Computed values

Formula & Symmetry & Functional & Result & lab value \\
\hline
BaTeS2 & P-421m & r²SCAN, static, by perturbation theory & static powder d$_{eff}$ 3.84 pm/V; static SHG d$_{max}$ (parallel polarizations) 5.24 pm/V & - \\
Sr$_5$Sn$_3$ & I4/mcm, No. 140 & r²SCAN+rVV10 & magnetic moment 0.00 Bohr magnetons per atom & - \\
HfRhGe & P-62m & PBEsol & mean atomic volume 16.0 Å3/atom & - \\
BaSbF$_5$ & Pbcm, No. 57 & r2SCAN & static ε$_r$ 7.7 & - \\
LiPSe2 & Pc & r2SCAN & electron density-of-states effective mass 0.56 m_0; lightest principal electron mass 0.39 m_0; heaviest principal electron mass 1.23 m_0; energy separation to the next conduction band at the CBM 0.13 eV; hole density-of-states effective mass 1.69 m_0; hole effective mass in the lightest direction 0.40 m_0 & - \\
NaCuZrSe$_3$ & Pnma, No. 62 & HSE06 & calculated band gap 1.04 eV & optical gap = 1.0 eV (at an unstated temperature, by diffuse reflectance, on a powder) \\
Ge19Sb4I4 & P-43n & HSE06 & calculated direct gap E$_g$^dir 1.75 eV & - \\
SrZrN$_2$ & P4/nmm, No. 129 & HSE06 & calculated direct gap E$_g$^dir 2.31 eV & - \\
RbHf$_2$Se$_6$ & Immm, No. 71 & r²SCAN+rVV10 & ρ 6.70 g/cm^3; energy relative to the most stable decomposition products 14 meV atom⁻¹; cohesive energy 4.69 eV/atom; electronic DOS g(E$_F$) 0.07 per eV per atom & - \\
Hf3Ni2Ge3 & Cmcm & r²SCAN+rVV10 & mean atomic volume 15.7 Å3/atom & - \\
Tl$_2$(OH)Br & P2$_1$/m, No. 11 & r²SCAN+rVV10 & largest Brillouin scattering figure of merit n⁷p²/ρv 2914.4 10⁻⁹ m² s/kg; pressure derivative of the average refractive index (dn/dP) 73.67 10⁻³ per GPa; maximum stress-optic constant C 94.9 per TPa; highest AO figure of merit for longitudinal acoustic waves 322.6 10⁻¹⁵ s³/kg & - \\
KNaTiO$_3$ & Cmcm, No. 63 & HSE06 & calculated direct gap E$_g$^dir 5.46 eV & - \\
Na$_2$MnI$_2$Br$_2$ & Cmmm, No. 65 & r²SCAN+U & formation energy from the elements -1.39 eV/atom & - \\
Zn$_2$Si$_2$O$_3$(PO$_4$)$_2$ & P1, No. 1 & r2SCAN & mean atomic volume 12.8 Å3/atom & - \\
Sr$_3$Ga$_2$Se$_6$ & C2/c, No. 15 & r2SCAN & r2SCAN electronic dielectric constant 5.53 & - \\
anorpiment (As$_2$S$_3$) & P$\bar{1}$, No. 2 & HSE06 & calculated direct gap E$_g$^dir 2.90 eV & As2S3 (phase not stated): smallest direct gap = 2.9 eV (single crystal, 10 K, strong direct-transition edge, optical absorption) \\